DFT results

With DFT-r2SCAN, we obtain for the ScMoSi (1 0 1) surface in Pnma, #62 a work function of 3.64 eV. With HSEsol, we obtain for cubic BAs a net moment of 0.00 μB per atom. With r²SCAN+U, we obtain for CaVO$_2$ in I4$_1$/amd, #141 a net moment of 0.00 μB per atom. Calculations on Mn$_2$Sn$_3$O$_8$ in P6$_3$mc, #186 with DFT-r2SCAN (remark: not an altermagnet) yield a spin polarisation of a current along its best direction of 0.00 %, a largest altermagnetic splitting of 0.00 eV and a mean altermagnetic splitting of 0.000 eV. With SCAN, we obtain for MgO in Fm$\bar{3}$m, #225 a volume of 9.2 Å³ per atom. In the lab, MgO (Fm-3m) shows a volume of 9.34 Å³/atom (diffraction). With DFT-r2SCAN, we obtain for ZnAlPS in Pmm2, #25 an energy of formation of -0.83 eV per atom. Calculations on LaIr3Ge2 in P6/mmm with DFT-r2SCAN yield a density of 13.46 g/cm³, an energy above competing phases of 9 meV/atom, a cohesive energy of 6.23 eV/atom and a states at Fermi level of 0.22 per eV per atom. Calculations on Ag$_2$ZnMnO$_4$ in P2/m, #10 with r²SCAN+U yield an energy of formation of -1.24 eV per atom. Calculations on VCo in I4$_1$/amd, #141 with DFT-r2SCAN yield an energy of formation of 0.03 eV per atom. Calculations on the Fe$_7$Al$_{12}$ (0 1 $\bar{1}$) surface in P$\bar{1}$, #2 with DFT-PBEsol yield a work function of 4.34 eV. Calculations on Hg$_3$S$_2$F$_2$ in I2$_1$3, #199 with r²SCAN+rVV10 yield an energy of formation of -0.92 eV per atom. Calculations on CrRh$_5$ in Cmmm, #65 with DFT-r2SCAN yield a net moment of 0.16 μB per atom. With DFT-r2SCAN, we obtain for ThSc$_2$ in R$\bar{3}$m, #166 a volume of 27.1 Å³ per atom. With r²SCAN+U+rVV10, we obtain for Fe$_3$(PO$_4$)$_2$·8H$_2$O in C2/m, #12 (remark: the magnetic order is undecided) a net moment of 0.11 μB per atom. Calculations on Mg$_3$(BO$_3$)F$_3$ in P6$_3$/m, #176 with diffusion Monte Carlo on cohesion (with LDA's fixed nodes) yield a cohesive energy by diffusion Monte Carlo of 5.55 eV per atom. With DFT-r2SCAN, we obtain for NaCl-type ThSe a net moment of 0.00 μB per atom. With DFT-r2SCAN, we obtain for In$_2$SiTe in I$\bar{4}$2d, #122 a density of 5.01 g/cm³, an energy above competing phases of 67 meV/atom and a cohesive energy of 3.11 eV/atom. With r²SCAN+U, we obtain for Ba3Fe2Ga2Al2O12 in P21 a largest atomic moment of 3.76 μB, a magnetisation of 0.00 T and a lead of parallel spins over the best other order of -2 meV per magnetic atom. Calculations on CuAu$_2$VTe$_4$ in P$\bar{4}$2m, #111 with r²SCAN+rVV10 yield an energy of formation of -0.19 eV per atom. With r²SCAN+rVV10, we obtain for K$_2$P$_2$S$_6$ in Immm, #71 an energy of formation of -0.80 eV per atom. Calculations on CaTb3Mn4O12 in Pm with DFT-r2SCAN yield an energy of formation of -2.96 eV per atom. Calculations on Y$_2$O$_2$Te in P$\bar{3}$m1, #164 with DFT-r2SCAN yield a net moment of 0.00 μB per atom. Calculations on the (11-3) surface of Ca2NdRuO6 in Pc with DFT-r2SCAN yield a surface energy of 1.28 J/m². Calculations on BaZnO$_2$ in P3$_1$21, #152 with DFT-r2SCAN yield a density of 5.80 g/cm³, an energy above competing phases of -11 meV/atom and a cohesive energy of 4.56 eV/atom.